HSE06+D3 run on green phase BaHo2CuO5 finished: volume = 13 Å^3/atom [observed: volume 13.67 Å³/atom (diffraction)]
PBE run on cesium metavanadate [#57] (remark: it relaxed far from the starting structure) finished: volume = 23 Å^3/atom [observed: volume 19.11 Å³/atom (diffraction)]